Simulation summary

DD-r2SCANH with spin-orbit coupling run on tetragonal Al2GeSe (No. 122) finished: calculated electronic band gap = 2.0 eV
DFT (r2SCAN) run on monoclinic Ag2Ba3S4 (No. 15) finished: net spin moment = 0.0 μ_B/atom
r2SCAN+rVV10 run on monoclinic U2Y3O10 (No. 12) (remark: the magnetic order is undecided) finished: net spin moment = 0.1 μ_B/atom
r2SCAN+rVV10 run on orthorhombic Sc3ThSb4 (No. 65), (201)-oriented surface finished: vacuum work function = 3.9 eV
DFT (PBEsol) run on tetragonal GaV7 (No. 139) finished: average volume per atom = 13 Å^3/atom
HSE06 with spin-orbit coupling where it matters, at 300 K run on monoclinic SnZnCu2Te2Se2 (No. 5) finished: m*_DOS,h (HSE06) = 0.50 m_0
G0W0 from r2SCAN run on tetragonal cadmium diphosphide, start: r²SCAN finished: minimum over k of Ec(k) − Ev(k) in r2SCAN-based G0W0 = 2.38 eV, G₀W₀/r²SCAN gap difference Eg(direct) − Eg(fundamental) = 0.17 eV [experiment: band gap = 2.02 eV (single crystal, 293 K)]
the study of doping limits (r2SCAN+rVV10, against HSE06's band edges) run on monoclinic InHg2AgS4 (No. 8) finished: n-type Fermi-level pinning position below the conduction band edge = -0.12 eV, lowest Fermi level attainable by p-type doping, referenced to the VBM = 0.51 eV
r2SCAN+rVV10 run on rhombohedral AuSiP (No. 160), (11-20)-oriented surface finished: ionization energy = 5.7 eV
DFT (r2SCAN) run on hexagonal La4S3I (No. 194) finished: formation energy = -2.1 eV per atom
DFT (r2SCAN) run on orthorhombic Co3Ce2Ge5 (No. 72) finished: average volume per atom = 17 Å^3/atom
hybrid DFT (HSE06) run on monoclinic Ta4Bi5NaO18 (No. 8) finished: calculated minimum vertical gap between the valence and conduction bands = 4.31 eV